Calculated properties

We ran SCAN on ZnMgSSe in P3m1, No. 156 and found that its calculated direct band gap is 2.149 eV.
We ran PBEsol on PdRh in R-3m, No. 166 and found that its calculated VBM–CBM gap is 0.00 eV.
We ran PBE on a (10-10)-oriented surface of InNbScC in P6_3mc, No. 186 (film thickness 8.4 Å) and found that its average DOS within approximately ±0.2 eV of the Fermi level is 0.767 states/eV per atom.
We ran HSE06@PBE on the (11-20) surface of SnSi5 in P3m1 (6.0 Å film, hydrogen-capped) and found that its EA is 3.13 eV.
When a neutral C vacancy (site 1 of 2) in C in R-3m (36-atom cell, from the pure elements) is calculated with rev-vdW-DF2, the defect formation enthalpy ΔH_f is 7.84 eV.
When a (110)-oriented surface of CuLiO in I4/mmm, No. 139 (film thickness 6.0 Å) is calculated with RPBE, the EA is 2.07 eV.
When WSSe in Cm, No. 8 is calculated with PBE+D3(BJ), the calculated VBM–CBM gap is 0.83 eV. In the lab, WSSe (P3m1) shows an optical gap of 1.84 eV (film, 1 layer, photoluminescence band centre).
When NiFeMn in P3m1, No. 156 is calculated with PBEsol, the unit cell dimension a is 2.428 Å, the unit cell dimension c is 5.981 Å, the ρ is 9.215 g/cm3, the average nearest-neighbor distance is 2.368 Å and the mean separation ⟨d⟩ between nickel and its 12 closest neighbors is 2.458 Å.
When BN in P-6m2 is calculated with rev-vdW-DF2, the calculated VBM–CBM gap is 4.29 eV. Experimentally, it has an optical gap of 6.04 eV (deep-UV cryogenic micro-photoluminescence of the exciton).
When a (0001)-oriented surface of corundum-type diindium trioxide (film thickness 4.8 Å) is calculated with HSE06@PBE, the EA is 4.04 eV. In experiments on In2O3 (Ia-3), the electron affinity is 4.5 eV.
When the (11-20) surface of Al2NP in R3m (5.2 Å film) is calculated with PW91, the specific surface energy is 0.86 J/m2.
We ran LDA on PbSnSi4C3Ge3 in Cm, No. 8 (remark: doubtful: it includes the strain energy of another functional's geometry) and found that its excess enthalpy over a mechanical mixture of Cm Sn2Si4C3Ge3 and Cm Pb2Si4C3Ge3 is 41.69 meV/atom.
When BiCuSeO in P4/nmm is calculated with PBE, the ΔH_f is -0.66 eV/atom.
We ran PBE on the (010) surface of Ge2BiSbTe5 in Cm (6.2 Å film) and found that its average nearest-neighbor distance is 2.801 Å, its film thickness (nucleus to nucleus) is 3.631 Å and its min. internuclear distance is 2.716 Å.
When a neutral P vacancy (next to 4 In) in In2AlP3 in P3m1 (24-atom cell, from the pure elements) is calculated with PBEsol (remark: doubtful: it includes the strain energy of another functional's geometry), the defect formation enthalpy ΔH_f is 2.26 eV.
When rhombohedral dibismuth triselenide in R-3m, No. 166 is calculated with PBEsol+D3 (remark: doubtful: the gap is so narrow that the bands may be crossed or inverted), the calculated direct band gap is 0.055 eV. Experiment gives it a band gap of 0.27 eV (tetradymite, 298 K).
When a neutral Cr vacancy in ZnCr2Se4 in Fd-3m (28-atom cell) is calculated with r2SCAN, the average outward relaxation of the first-neighbor shell around the defect is 0.040 Å and the largest host-atom relaxation distance is 0.102 Å.
When a (100)-oriented surface of CoW2B2 in Immm, No. 71 (film thickness 4.7 Å) is calculated with PBE, the calculated VBM–CBM gap is 0.00 eV.
When neutral Cu at an interstitial site in In2Sc5YN8 in R3m, No. 160 (48-site supercell) is calculated with PBE, the calculated largest energy gap near the Fermi level is 0.705 eV and the calculated energy gap between occupied and unoccupied states is 0.000 eV.
We ran PBE on the (11-20) surface of GaAlPSb in R3m (6.1 Å film) (remark: doubtful: it includes the strain energy of another functional's geometry) and found that its specific surface energy is 0.60 J/m2.
We ran LDA on a freestanding sheet of CdI2-type magnesium diiodide (number of layers: 3) (remark: doubtful: differences from other cells or methods may come from unequal k-meshes, smearings or other settings) and found that its electron effective mass m* is 0.55 mₑ.
When B substituting for C in Si2CO6 in C2 (1 in 4) is calculated with LDA, the unit cell dimension a is 7.537 Å, the lattice constant b is 4.812 Å, the unit cell dimension c is 5.038 Å, the average distance from the dopant site to its 4 nearest neighbors is 1.444 Å and the lattice volume change on a per-atom basis is 1.633 %.
When a (110)-oriented surface of metacinnabar (mercury(II) sulfide) (film thickness 14.6 Å) is calculated with Stillinger-Weber (force field), the specific surface energy is 0.66 J/m2.
We ran r2SCAN on Al8In2P5As5 in Cm, No. 8 and found that its harmonic mean of the directional hole effective masses is 0.424 mₑ.
We ran PBE on a neutral vacancy on the Sb sublattice (next to 3 Se and 3 Te) in a sheet of Sb2Se2Te (35-site supercell) (remark: doubtful) and found that its WF is 4.98 eV.
We ran r2SCAN on a (010)-oriented surface of MoTiP2 in Imm2, No. 44 (film thickness 9.8 Å) and found that its specific surface energy is 2.56 J/m2.
We ran r2SCAN+rVV10 on the (111) surface of vacancy-ordered double perovskite K2PtBr6 in Fm-3m (6.1 Å film) (remark: doubtful: it includes the strain energy of another functional's geometry) and found that its specific surface energy is 0.14 J/m2.
We ran PBE on SrZnAlSi2 in P3m1 and found that its volume is 22.6 A^3/atom.
When SnTiSrBaO6 in I-4, No. 82 is calculated with SevenNet-l3i5 (machine-learned potential) (remark: doubtful: the cell and its end members may not have kept one structure), the excess enthalpy over a mechanical mixture of I4/m Sr2TiSnO6 and I4/m Ba2TiSnO6 is 10.27 meV/atom.
When CaCu2O2 in I41/amd is calculated with r2SCAN, the volume is 13.1 A^3/atom.
We ran LDA (VWN) on a (001)-oriented surface of rock salt scandium(III) nitride (film thickness 11.3 Å) and found that its calculated VBM–CBM gap is 0.00 eV. In the lab, bulk ScN (Fm-3m) shows a band gap of 0.9 eV.
We ran TPSS on W substituting for Ti in ordered Zr0.5Ti0.5Pb in Pmma, No. 51 (W doping level: 25%) and found that its average DOS within approximately ±0.4 eV of the Fermi level is 0.715 states/eV per atom.